monoclinic Ag2 In1 Sb1 Te4 [C2] (using the Ag2SbGaTe4 cell parameters) was studied in HSE06, where its calculated smallest direct gap equals 1.370 eV and its hole mass (harmonic mean over directions) equals 0.620 m_e.
Within LDA (VWN), cubic Ni1 Pb1 Ti1 [F-43m] (using the TiPtPb cell parameters) is found to have a largest spin moment on one atom of 0.000 μB.
Within r2SCAN, tetragonal As1 Ir1 Zr1 [P42/mmc] is found to have a density of states within about 0.4 eV of the Fermi level of 0.590 states/eV per atom and an energy relative to the F-43m order of 404.2 meV/atom.
In experiments on unstrained CuInS2 (chalcopyrite, I-42d), the refractive index is 2.6. Within rMS-RPBEl, CuAu-ordered copper indium disulfide (under uniaxial strain of +1% in the [110] direction) is found to have an onset of strong absorption (10 per μm) of 1.678 eV, a reflectance at 589 nm of 24.59 %, a refractive index at 589 nm of 2.730, an extinction coefficient at 589 nm of 0.754, a refractive index at 193 nm of 1.877 and an extinction coefficient at 193 nm of 1.665.
Experimentally, C20H8N2S4 (P21/c) at ambient pressure has a volume of 11.75 Å³/atom (173 K, diffraction). monoclinic C20H8N2S4 [P21/c] (at 2 GPa) was studied in rVV10, where its volume equals 11 Å³ per atom.
triclinic C10H5ClO3 [P-1] (at 2 GPa) was studied in optB88-vdW, where its mean electron mass equals 3.80 electron masses.
Within PET-OMAD-S (machine-learned potential), orthorhombic Nb1 Ta2 W5 [Cmmm] is found to have a transverse speed of sound in a polycrystal of 2.168 km/s and an elastic Debye temperature of 286.1 K.
Ca3Tl4Al2 [C2/m] was studied in PET-MAD-S 1.6 (machine-learned potential) (remark: without LO-TO splitting), where its top optical phonon equals 231 cm⁻¹.